DFT-LDA predicts that Sc3AlN4 (space group Pm-3m) has a calculated direct gap Eg,dir of 0.182 eV.

GGA-PBE gives 2H-SiC (space group P63mc) (-2% biaxial strain in the (11-20) plane) a calculated direct gap Eg,dir of 3.793 eV. When unstrained SiC (cubic, F-43m) is measured, the smallest direct gap is 6.0 eV (300 K).

DFT-LDA predicts that KNa2Cl3 (space group Immm) has a calculated direct gap Eg,dir of 4.885 eV.

HSE06@PBE gives pyrochlore La2Sn2O7 (in the unit cell of La2Pt2O7) a calculated direct gap Eg,dir of 4.994 eV. Experiment gives unstrained La2Sn2O7 (pyrochlore, Fd-3m) a band gap of 4.5 eV.

GGA-PBEsol gives BaSrTi2O6 (space group Amm2) a calculated direct gap Eg,dir of 2.299 eV. Experimentally, BaSrTi2O6 (alloy, Pm-3m) has a smallest direct gap of 3.96 eV (film, optical transmittance).

HSE06@PBE gives Ga2SeS (space group R3m) a calculated direct gap Eg,dir of 1.886 eV.

AM05 gives La2PbGeO6 (space group I4/m) a calculated direct gap Eg,dir of 2.124 eV.

r2SCAN meta-GGA gives InAl6P5As2 (space group Imm2) a calculated direct gap Eg,dir of 1.526 eV.

HSE06@PBE predicts that Pb2SeTe (space group Cm) has a calculated direct gap Eg,dir of 0.951 eV. As measured, PbSe0.5Te0.5 (alloy, Fm-3m) has a band gap of 0.3 eV (300 K, optical gap).

GW (G0W0 from PBE) gives HfPtSi (space group F-43m) (+2% biaxial strain parallel to (110)) a calculated direct gap Eg,dir of 2.016 eV.

WC predicts that SiO2 (space group Ima2) (+0.8% biaxial strain parallel to (001)) has a calculated direct gap Eg,dir of 5.963 eV. Measurements on unstrained SiO2 (P42/mnm) find an optical gap of 8.75 eV (single crystal, 290 K, optical absorption threshold).

HSE06 hybrid DFT gives sulvanite-type Cu3NbS4 a calculated direct gap Eg,dir of 3.059 eV.

r2SCAN+rVV10 gives Pb2AlBiO6 (space group Fm-3m) (at 4 GPa) a calculated direct gap Eg,dir of 0.894 eV.

HSE06@PBE gives SnSi7C8 (space group Pm) (+4.5% shear deformation between [010] and [100]) a calculated direct gap Eg,dir of 2.500 eV.

PBEsol0 gives AgInSSe (space group Cc) a calculated direct gap Eg,dir of 1.706 eV.

LDA+SOC predicts that CuNbO3 (space group R-3c) has a calculated direct gap Eg,dir of 0.362 eV. Measurements on CuNbO3 (C2/m) find a smallest direct gap of 2.09 eV (powder, diffuse reflectance).